Computed values

crystal, space group, theory, cell volume per atom [A^3/atom], measured
TaTlP₂, "I4/mcm, no. 140", r2SCAN+rVV10, 25.1, -
Mg₂Zr₃Bi₃, "P6₃/mcm, no. 193", PBE, 24.5, -
Pd₂Cu₂Zn₃Sn₂, "R3̄m, no. 166", PBEsol, 15.9, -
cadmium dibromide, "Pnnm, no. 58", r2SCAN+rVV10, 28.6, -
In₂Po, "P3̄m1, no. 164", r2SCAN+rVV10, 31.7, -
BaHg, Pm-3m, r2SCAN+rVV10, 35.0, -
CeIrGa2, Cmcm, r2SCAN, 18.8, -
RbH3ClF3, R3, r2SCAN, 19.0, -
PbTe, P63/mmc, r2SCAN+rVV10, 34.5, PbTe (Fm-3m): volume = 33.90 Å³/atom (diffraction)
SrIrAs, "P2₁3, no. 198", r2SCAN, 23.3, -
ErNiSi₂, "Cmcm, no. 63", r2SCAN+rVV10, 15.6, "volume = 15.99 Å³/atom (295 K, diffraction)"
La2GeSiTe, R3m, r2SCAN+rVV10, 27.1, -
Na₂Li₂MgP₂, "R3̄m, no. 166", r2SCAN+rVV10, 17.6, -
SmInSe₂, "R3̄m, no. 166", r2SCAN+rVV10, 29.1, -
Li₂Al₂Si₃O₁₀, "P3₁21, no. 152", r2SCAN, 12.7, -
Li₂BaCdP₂, "P3m1, no. 156", r2SCAN, 21.3, -
Hg3OCl, C2/c, r2SCAN, 23.3, volume = 22.50 Å³/atom (diffraction)
antimony selenide bromide, "Pnma, no. 62", r2SCAN+rVV10, 28.9, -
AlPS, "Pnma, no. 62", BEEF-vdW, 23.4, -
Ac₃AgGeO₇, "P6₃, no. 173", r2SCAN, 15.9, -
ThHg₂, "P6/mmm, no. 191", r2SCAN, 25.1, ThHg2 (P63/mmc): volume = 24.96 Å³/atom (diffraction)
YNbN₂, "P6₃/mmc, no. 194", r2SCAN, 12.2, -
LiTi₂WIn₂, "P4/mmm, no. 123", r2SCAN, 17.7, -
Cr₂Ti₂CN₃, "R3̄m, no. 166", r2SCAN, 9.4, -
GeOF₂, "Cc, no. 9", rev-vdW-DF2, 11.9, -
VMoPt, P4/mmm, r2SCAN, 15.0, -
CoNiBe₃, "P2/m, no. 10", r2SCAN, 8.5, -
Zn₄SbPI₂, "R3m, no. 160", r2SCAN+rVV10, 26.2, -
strontium tin oxide, "R3̄, no. 148", HSE06, 14.7, SrSnO3 (Pnma): volume = 13.13 Å³/atom (diffraction)
NbP3O10, P21/c, r2SCAN, 14.9, -
TaGe2, Pnma, r2SCAN+rVV10, 16.7, TaGe2 (P6222): volume = 15.79 Å³/atom (diffraction)
ZrCu₂P₂, "P3̄m1, no. 164", r2SCAN, 15.4, -